At the r2SCAN+D3(BJ) level, NaMg2InSe4 (I-42m) shows an average volume per atom of 27.8 A^3/atom.
According to Tersoff (force field), BeO (F-43m) has an average volume per atom of 7.4 A^3/atom. In experiments on BeO (P63mc), the volume is 6.90 Å³/atom (diffraction).